Task: estimate the SevenNet-l3i5 (machine-learned potential) result for InCrO2 (R-3m).
Answer: Voigt–Reuss–Hill shear modulus 48.99 GPa, Young's modulus E in the Hill approximation 127.8 GPa, elastic stiffness constant C11 197.8 GPa, elastic stiffness constant C12 71.68 GPa, elastic stiffness constant C13 36.49 GPa and elastic stiffness constant C33 301.9 GPa

Q: What does HSE06 give for a C2SeSnTi4(11-20) slab (P-6m2, No. 187) (8.0 Å thick film) (remark: doubtful: it includes the strain energy of another functional's geometry)?
A: The E_surf is 2.06 J m⁻².

Task: estimate the HSE06 result for a C2CaRu2(100) slab (I4/mmm, No. 139) (3.8 Å thick film) (remark: doubtful).
Answer: workfunction 4.15 eV

Q: What does r2SCAN give for a KTe2Zr(11-20) slab (R3m, No. 160) (8.1 Å thick film)?
A: The E_surf is 0.35 J m⁻².

Q: What does r2SCAN50 give for Cd2Hg2Mg5Se10Zn (Pm, No. 6)?
A: The onset energy of strong light absorption (abs. coeff. 10/μm) is 4.330 eV, the optical reflectance for 589 nm light is 14.15 %, the real part of the complex refractive index at 589 nm is 2.206, the real part of the complex refractive index at 193 nm is 2.659 and the optical constant k at λ = 193 nm is 1.105.

Task: estimate the mTASK result for Cu_Zn in ordered Mg0.75Zn0.25O (P-43m, No. 215) (site fraction 1/4).
Answer: net spin magnetic moment per cell 0.996 μB and max. atomic spin moment ms 0.665 μB

Q: What does r2SCAN give for Mg substituting for Cd in chalcopyrite CdGeAs2 (I-42d) (1 in 8)?
A: The cell length a is 5.987 Å, the length of lattice vector c is 11.26 Å, the average bond length at the dopant site (4 nearest neighbors) is 2.612 Å and the volume change per atom is -0.341 %.

Task: estimate the r2SCAN+D4 result for neutral Va_S (site 3 of 3) in Hg3S3Se5Zn5 (P3m1, No. 156) (48-atom simulation cell, with respect to the elemental phases).
Answer: ΔEf 1.83 eV

Q: What does SevenNet-l3i5 (machine-learned potential) give for β-MnSe?
A: The cell volume per atom is 26.2 Å3/atom.
As measured, MnSe (F-43m) has a volume of 24.64 Å³/atom (diffraction).

Q: What does HSE06 give for a neutral S vacancy (site 1 of 3) in Li2SnGeS4 (Cm) (32-atom cell)?
A: The mean outward relaxation of the nearest neighbours around the defect is 0.386 Å and the maximum change in position of a host atom is 1.320 Å.

Q: What does Stillinger-Weber (force field) give for Cd4S4SeZn (R3m, No. 160)?
A: The cell volume per atom is 24.4 Å3/atom.

Task: estimate the SOGGA result for Sb_S (site 2 of 3) in Pb6S5Te (P-3m1, No. 164) (site fraction 1/15) (remark: doubtful: the moment doesn't fit the electron count, so bands are partly filled on this k-mesh).
Answer: net spin magnetic moment per cell 0.757 μB and max. atomic spin moment ms 0.080 μB